Calculated properties

| Compound | Symmetry | Case | Theory | Remark | Result | experimental value |
|---|---|---|---|---|---|---|
| tetragonal Zn5SeTe4 | I-4m2 | - | r2SCAN meta-GGA | - | calculated density 5.564 g cm⁻³; average nearest-neighbor distance 2.598 angstrom; length of lattice vector a 4.269 angstrom; c-axis length 30.02 angstrom; ⟨dNN⟩ (Zn site, 4-fold coordination) 2.610 angstrom | - |
| Hg3SSe2 | P31m | - | r2SCAN meta-GGA | - | calculated density 7.726 g cm⁻³; average nearest-neighbor distance 2.612 angstrom; length of lattice vector a 7.465 angstrom; c-axis length 7.053 angstrom; ⟨dNN⟩ (Hg site, 4-fold coordination) 2.642 angstrom | - |
| cubic CH4 | I-43m | at 1.5 gigapascals | HSE06+D3 | doubtful: the pseudopotential, basis or grid may have caused an error | calculated density 0.699 g cm⁻³ | - |
| trigonal Zn2SrN2 | P-3m1 | - | GGA-PBEsol | - | calculated density 6.176 g cm⁻³; average nearest-neighbor distance 2.220 angstrom; length of lattice vector a 3.513 angstrom; c-axis length 6.198 angstrom; ⟨dNN⟩ (N site, 4-fold coordination) 2.133 angstrom | - |
| BaO | P63mc | - | r2SCAN+rVV10 | - | calculated density 5.325 g cm⁻³; average nearest-neighbor distance 2.561 angstrom; length of lattice vector a 4.452 angstrom; c-axis length 11.14 angstrom; ⟨dNN⟩ (Ba site, 4-fold coordination) 2.593 angstrom | BaO (rock salt, Fm-3m): density 5.992 g/cm³ (298 K, X-ray density) |
| tetragonal Pb4AgAu | P4/mmm | - | GGA-PBEsol | - | calculated density 11.44 g cm⁻³; average nearest-neighbor distance 2.985 angstrom; length of lattice vector a 4.885 angstrom; c-axis length 6.894 angstrom; ⟨dNN⟩ (Pb site, 10-fold coordination) 3.267 angstrom | - |
| orthorhombic InAgZr2 | Cmmm | - | r2SCAN meta-GGA | - | calculated density 8.056 g cm⁻³; average nearest-neighbor distance 2.975 angstrom; length of lattice vector a 5.949 angstrom; b 8.650 angstrom; c-axis length 3.245 angstrom; ⟨dNN⟩ (Ag site, 12-fold coordination) 3.094 angstrom | - |
| tetragonal Ga4C2SSe | I-4 | - | r2SCAN meta-GGA | - | calculated density 5.233 g cm⁻³; average nearest-neighbor distance 2.106 angstrom; length of lattice vector a 5.154 angstrom; c-axis length 9.890 angstrom; ⟨dNN⟩ (Ga site, 2-fold coordination) 1.987 angstrom | - |
| orthorhombic O | Cmcm | - | HSE06+D3 | - | calculated density 2.151 g cm⁻³; average nearest-neighbor distance 1.207 angstrom; length of lattice vector a 7.707 angstrom; b 4.277 angstrom; c-axis length 2.998 angstrom; average O-site bond length (first coordination sphere) 1.207 angstrom | O (solid): density 1.568 g/cm³ (0 K) |
| monoclinic Zn3CdSe3Te | Cm | - | HSE06 hybrid DFT | - | calculated density 5.372 g cm⁻³; average nearest-neighbor distance 2.535 angstrom; length of lattice vector a 15.57 angstrom; b 4.163 angstrom; c-axis length 7.249 angstrom; lattice angle β of the conventional cell 117.7 ° | - |
| orthorhombic Ag3Ir | Cmmm | - | r2SCAN meta-GGA | - | calculated density 13.18 g cm⁻³; average nearest-neighbor distance 2.727 angstrom; length of lattice vector a 5.757 angstrom; b 8.282 angstrom; c-axis length 2.727 angstrom; ⟨dNN⟩ (Ag site, 12-fold coordination) 2.845 angstrom | - |
| Zn2HfTiN4 | P2/m | - | HSE06 hybrid DFT | - | calculated density 8.185 g cm⁻³; average nearest-neighbor distance 2.142 angstrom; length of lattice vector a 5.306 angstrom; b 3.117 angstrom; c-axis length 5.394 angstrom; lattice angle β of the conventional cell 110.1 ° | - |
| cubic YKFr2I6 | Fm-3m | - | r2SCAN meta-GGA | - | calculated density 4.330 g cm⁻³; average nearest-neighbor distance 3.341 angstrom; length of lattice vector a 12.70 angstrom; ⟨dNN⟩ (I site, 2-fold coordination) 3.175 angstrom | - |
| rhombohedral LiN3 | R-3m | - | HSE06 hybrid DFT | - | calculated density 1.815 g cm⁻³; average nearest-neighbor distance 1.442 angstrom; length of lattice vector a 3.296 angstrom; c-axis length 14.28 angstrom; ⟨dNN⟩ (Li site, 6-fold coordination) 2.255 angstrom | LiN3 (monoclinic, C2/m): density 1.83 g/cm³ |
| RuRh2Pt | I4/mmm | - | r2SCAN meta-GGA | - | calculated density 14.86 g cm⁻³; average nearest-neighbor distance 2.702 angstrom; length of lattice vector a 3.822 angstrom; c-axis length 7.680 angstrom; ⟨dNN⟩ (Ru site, 12-fold coordination) 2.707 angstrom | - |
| tetragonal MnLa2O2 | I4/mmm | - | GGA-PBEsol | not the ground state | calculated density 5.547 g cm⁻³; average nearest-neighbor distance 2.603 angstrom; length of lattice vector a 4.101 angstrom; c-axis length 12.99 angstrom; ⟨dNN⟩ (Mn site, 22-fold coordination) 3.840 angstrom | - |
| rhombohedral C7Si9 | R3m | - | r2SCAN meta-GGA | - | calculated density 3.143 g cm⁻³; average nearest-neighbor distance 1.902 angstrom; length of lattice vector a 2.828 angstrom; c-axis length 77.11 angstrom; ⟨dNN⟩ (C site, 4-fold coordination) 1.734 angstrom | - |
| Cd3HgMn2Te6 | P3m1 | - | HSE06 hybrid DFT | not the ground state | calculated density 5.672 g cm⁻³; average nearest-neighbor distance 2.804 angstrom; length of lattice vector a 4.611 angstrom; c-axis length 22.47 angstrom; ⟨dNN⟩ (Mn site, 4-fold coordination) 2.786 angstrom | - |
| trigonal Nb3ZrC2P2 | P3m1 | - | r2SCAN meta-GGA | - | calculated density 6.703 g cm⁻³; average nearest-neighbor distance 2.333 angstrom; length of lattice vector a 3.335 angstrom; c-axis length 11.73 angstrom; ⟨dNN⟩ (Zr site, 3-fold coordination) 2.304 angstrom | - |
| cubic Sc3GeO | Pm-3m | - | r2SCAN meta-GGA | - | calculated density 4.595 g cm⁻³; average nearest-neighbor distance 2.340 angstrom; length of lattice vector a 4.323 angstrom; ⟨dNN⟩ (Ge site, 12-fold coordination) 3.056 angstrom | - |
| Mo5Pt | Cmmm | - | GGA-PBEsol | - | calculated density 12.21 g cm⁻³; average nearest-neighbor distance 2.680 angstrom; length of lattice vector a 4.274 angstrom; b 12.85 angstrom; c-axis length 3.343 angstrom; average Mo-site bond length (first coordination sphere) 2.871 angstrom | - |
| cubic RhNbGe | F-43m | - | r2SCAN meta-GGA | - | calculated density 8.504 g cm⁻³; average nearest-neighbor distance 2.572 angstrom; length of lattice vector a 5.941 angstrom; ⟨dNN⟩ (Ge site, 4-fold coordination) 2.572 angstrom | - |
| CsSrI3 | Cmcm | - | r2SCAN meta-GGA | - | calculated density 4.114 g cm⁻³; average nearest-neighbor distance 3.402 angstrom; length of lattice vector a 4.855 angstrom; b 16.07 angstrom; c-axis length 12.44 angstrom; ⟨dNN⟩ (Sr site, 6-fold coordination) 3.296 angstrom | a = 4.815, b = 15.784, c = 12.378 Å (on the paper's own axes); CsSrI3 (Cmcm): density 4.25 g/cm³ (single crystal, Eu-doped) |
| Mo4SSe7 | P3m1 | - | rVV10 | - | calculated density 6.421 g cm⁻³; average nearest-neighbor distance 2.565 angstrom; length of lattice vector a 3.338 angstrom; c-axis length 25.96 angstrom; ⟨dNN⟩ (Mo site, 6-fold coordination) 2.572 angstrom | - |